- triclinic Pr2SiO4(CN2) in #2: r2SCAN+rVV10 modulus of elasticity in shear 49 GPa, elastic modulus 125 GPa
- Ba8Ta7O24 in P3m1: DFT (r2SCAN) modulus of elasticity in shear 62 GPa, elastic modulus 160 GPa
- Ti3Pd2 in P4/mmm: DFT (r2SCAN) modulus of elasticity in shear 56 GPa, elastic modulus 149 GPa
- tetragonal CaSc4Au5 in #123: DFT (r2SCAN) modulus of elasticity in shear 38 GPa, elastic modulus 101 GPa
- monoclinic hafnium tetrafluoride: DFT (r2SCAN) modulus of elasticity in shear 87 GPa, elastic modulus 218 GPa
- trigonal Ca2YSe3 in #164: DFT (PBEsol) modulus of elasticity in shear 40 GPa, elastic modulus 99 GPa
- SrSn2O5 in Pbam: DFT (r2SCAN) modulus of elasticity in shear 60 GPa, elastic modulus 153 GPa
- MAX-phase Ti2GeC: DFT (r2SCAN) modulus of elasticity in shear 114.3 GPa, elastic modulus 279 GPa
- PrTiN2 in Pmmn: DFT (r2SCAN) modulus of elasticity in shear 97 GPa, elastic modulus 245 GPa
- orthorhombic MgCdSe2 in #33: DFT (r2SCAN) modulus of elasticity in shear 16 GPa, elastic modulus 43 GPa
- monoclinic Ba2Pb3O8 in #12: DFT (r2SCAN) modulus of elasticity in shear 28 GPa, elastic modulus 75 GPa
- G-phase MnAl12: DFT (r2SCAN) modulus of elasticity in shear 65 GPa, elastic modulus 154 GPa
- tetragonal Nb2Ga3 in #83: DFT (r2SCAN) modulus of elasticity in shear 59 GPa, elastic modulus 155 GPa
- 2H-molybdenum disulfide: r2SCAN+rVV10 modulus of elasticity in shear 40 GPa, elastic modulus 97 GPa; vs experiment: Young's modulus = 200 GPa (bulk, approximate)
- rhombohedral RbY3S4 in #166: DFT (r2SCAN) modulus of elasticity in shear 36 GPa, elastic modulus 92 GPa
- Co3Te8 in R-3: DFT (r2SCAN) modulus of elasticity in shear 44 GPa, elastic modulus 104 GPa
- monoclinic Ho4MgS7 in #12: r2SCAN+rVV10 modulus of elasticity in shear 39 GPa, elastic modulus 100 GPa
- cubic Cu6SnWS8 in #216: DFT (r2SCAN) modulus of elasticity in shear 25 GPa, elastic modulus 67 GPa
- orthorhombic Ca3AlSb3 in #62: r2SCAN+rVV10 modulus of elasticity in shear 28 GPa, elastic modulus 68 GPa; vs experiment: shear modulus = 24.6 GPa (polycrystal, 300 K, ultrasonic sound velocities)
- tetragonal HfCoGe2 in #129: DFT (r2SCAN) modulus of elasticity in shear 76 GPa, elastic modulus 191 GPa
- hexagonal SrAgBi in #194: DFT (r2SCAN) modulus of elasticity in shear 25 GPa, elastic modulus 63 GPa
- tetragonal CaCdSn2As4 in #82: r2SCAN+rVV10 modulus of elasticity in shear 13 GPa, elastic modulus 36 GPa
- hexagonal TmMn6Ge6 in #191: DFT (r2SCAN) modulus of elasticity in shear 99 GPa, elastic modulus 240 GPa
- antiperovskite Ca3SbN: DFT (r2SCAN) modulus of elasticity in shear 54 GPa, elastic modulus 126 GPa